First-principles data

At the DFT (PBEsol) level, the tantalum germanide TaGe (F-43m) shows a volume of 24 Å³ per atom.

According to vdW-DF-cx, MoSeTe (P63mc) has a volume of 23 Å³ per atom.

At the MACE-MPA-0+D3(BJ) (machine-learned potential) level, the cadmium zinc telluride CdZnTe2 (P3m1) (+1.6% equibiaxial strain in (0001)) shows a volume of 32 Å³ per atom.

At the DFT (PBEsol) level, the titanium bismuth iron oxide TiBiFe2O6 (R3) (remark: not the ground state) shows a volume of 11 Å³ per atom.

At the MACE-MPA-0 (machine-learned potential) level, ZrGeO4 (P4/mmm) shows a volume of 11 Å³ per atom. As measured, ZrGeO4 (I41/a) has a volume of 10.41 Å³/atom (diffraction).

At the rigid-ion Morse (force field) level, Mg2Zn3O5 (R-3m) (at 9 GPa) shows a volume of 9 Å³ per atom.

According to PBE+D3(BJ), InVO2Se2 (P-6m2) has a volume of 16 Å³ per atom.

According to PET-OMAD-S (machine-learned potential), intermetallic Au2AgSn (P-6m2) (-1% equibiaxial strain in (0001)) has a volume of 21 Å³ per atom.

According to PBE+D3(BJ), Zn8S5Se3 (P3m1) (+3% biaxial strain in the (0001) plane) has a volume of 22 Å³ per atom.

According to PET-OMAD-S (machine-learned potential), the niobium nitride NbN (I41md) (-2.25% equibiaxial strain in (001)) has a volume of 10 Å³ per atom. Experiment gives unstrained NbN (Fm-3m) a volume of 10.52 Å³/atom (diffraction).

According to DFT (PBE), the magnesium zinc oxide MgZn2O3 (P3m1) has a volume of 12 Å³ per atom.

At the DFT (PBEsol) level, the strontium hafnium zirconium oxide Sr2HfZrO6 (Pmm2) shows a volume of 14 Å³ per atom.

According to MACE-MPA-0 (machine-learned potential), the aluminum oxide Al4O5 (Cmcm) (P = 7.5 GPa) has a volume of 10 Å³ per atom.

At the GFN1-xTB (tight binding) level, the tin silicide SnSi11 (Cm) shows a volume of 25 Å³ per atom.

At the rev-vdW-DF2 level, MoTeO6 (Pmn21) (-1.5% equibiaxial strain in (010)) shows a volume of 12 Å³ per atom.

At the PBE+U level, LiNi2O2F (P4/nmm) shows a volume of 9 Å³ per atom.

According to AM05, Li2SnMoO6 (R3) has a volume of 11 Å³ per atom.

According to CHGNet 0.3.0 (machine-learned potential), CuSn4 (Ccce) has a volume of 25 Å³ per atom.

According to DFT (PBE), the hafnium tungsten sulfide HfWS4 (Pc) has a volume of 19 Å³ per atom.

According to r2SCAN+D3(BJ), rocksalt NaBr has a volume of 26 Å³ per atom. In the lab, NaBr (Fm-3m) shows a volume of 26.64 Å³/atom (diffraction).

According to SevenNet-0 (machine-learned potential), CSi5 (P-6m2) (+0.5% equibiaxial strain in (0001)) has a volume of 16 Å³ per atom.

According to WC, antifluorite Mg2C has a volume of 13 Å³ per atom.

At the DFT (PBEsol) level, wurtzite ZnTe (P63mc) (+3% equibiaxial strain in (0001)) shows a volume of 29 Å³ per atom. Experiment gives unstrained ZnTe (P63mc) a volume of 27.59 Å³/atom (diffraction).

According to DFT (PBEsol), SrCaCu2O4 (P4/mmm) (-1% biaxial strain in the (110) plane) has a volume of 12 Å³ per atom.

According to r2SCAN meta-GGA, AlB2-type HfB2 (P6/mmm) ([0001] axis strained uniaxially by -3%) has a volume of 10 Å³ per atom. In experiments on unstrained HfB2 (P6/mmm), the volume is 9.90 Å³/atom (diffraction).

At the PET-MAD-S 1.6 (machine-learned potential) level, B5N3P2 (R3m) shows a volume of 8 Å³ per atom.

At the PBE+D3(BJ) level, TaSnS2Se2 (P3m1) shows a volume of 22 Å³ per atom.

According to WC, MgCaO2 (R-3m) has a volume of 12 Å³ per atom.

According to DFT-LDA, the zirconium titanium nitride ZrTiN2 (R-3m) (+1% equibiaxial strain in (0001)) has a volume of 10 Å³ per atom.

At the PET-OMat-S (machine-learned potential) level, the indium aluminum nitride InAlN2 (P-4m2) shows a volume of 13 Å³ per atom.

According to PET-MAD-S 1.6 (machine-learned potential), the titanium niobium aluminum carbide TiNbAlC (P-6m2) (-0.5% equibiaxial strain in (0001)) has a volume of 14 Å³ per atom.

According to DFT (PBEsol), SnTeO4 (Cmmm) has a volume of 13 Å³ per atom.